Computed values

1. Ba2OI2 (Ibam): r2SCAN+rVV10 volume 35.4 Å^3/atom
2. ThBe2 (P6/mmm): r²SCAN volume 18.0 Å^3/atom
3. LiBe4AlN4 (P2/m): r²SCAN volume 7.0 Å^3/atom
4. Sr3GdAl8 (R3m): r²SCAN volume 22.6 Å^3/atom
5. NaGaIBr (Cmcm): r2SCAN+rVV10 volume 29.6 Å^3/atom
6. Mg3Cu4In2 (R-3m): r²SCAN volume 17.0 Å^3/atom
7. cubic Laves phase LaIr2: GGA-PBE volume 19.3 Å^3/atom; vs experiment: volume 18.92 Å³/atom (diffraction)
8. NaBaSb (P-62m): r²SCAN volume 35.5 Å^3/atom
9. LaLuGe (P4/nmm): r2SCAN+rVV10 volume 27.1 Å^3/atom
10. Lu2NiPdAl4 (Amm2), no spin: r²SCAN volume 17.5 Å^3/atom
11. Li2Al3SbO8 (R-3m): r²SCAN volume 9.7 Å^3/atom
12. FeIn(BO3)2 (R-3): r2SCAN+U volume 9.7 Å^3/atom
13. CaHg2F6 (I4/mmm): r2SCAN+rVV10 volume 13.8 Å^3/atom
14. TlGeF7 (P2/m): r2SCAN+rVV10 volume 13.1 Å^3/atom
15. NaBH3 (C2/m): r²SCAN volume 9.5 Å^3/atom
16. Ru2BeSi (Fm-3m): r²SCAN volume 11.5 Å^3/atom